Computed values

Q: What does MACE-MPA-0 (machine-learned potential) give for HgMg3O4 (space group Cm)?
A: The modulus of rigidity (Hill average) is 32.69 GPa, the Young's modulus E in the Hill approximation is 87.88 GPa, the VRH Poisson's ratio is 0.344, the vL (polycrystal) is 5.154 km/s, the transverse wave speed cT in a polycrystalline solid is 2.512 km/s and the Debye characteristic temperature from elastic data is 352.7 K.

Q: What does PBE give for O6PbSrTi2 (space group P4mm) (-1.5% uniaxial strain along [110]) (remark: doubtful)?
A: The unit-cell edge length c is 8.389 Å.

Q: What does PBE give for MoO6W (space group Amm2) (-0.8% biaxial strain in the (001) plane)?
A: The strain energy Es is 1.552 meV per atom and the average in-plane stress (tensile positive) is -2.149 GPa.

Q: What does MACE-MPA-0 (machine-learned potential) give for scandium niobate (space group Cmmm) (+1.5% uniaxial strain along [100])?
A: The average volume per atom is 12.4 Å³ per atom.

Q: What does revPBE give for BrPSbTl (space group R3m) (+1.6% biaxial strain in the (0001) plane)?
A: The average DOS within approximately ±0.2 eV of the Fermi level is 0.090 states/eV per atom.

Task: estimate the PET-MAD-S 1.6 (machine-learned potential) result for calcite-type magnesium carbonate (+2% biaxial strain in the (0001) plane).
Answer: softest optical mode frequency at q = 0 (negative if unstable) 206.4 cm⁻¹

Task: estimate the PBEsol result for alpha-quartz germanium dioxide (space group P3221).
Answer: computed band gap 3.18 eV
When it is measured, the band gap is 6.6 eV (hexagonal, quartz type).

Task: estimate the PBEsol result for barium peroxide (space group Cmmm).
Answer: formation energy -1.84 eV atom⁻¹
Experiment gives BaO2 (I4/mmm) a formation enthalpy of -634.2 kJ/mol (298 K, Kubaschewski thermochemical tables).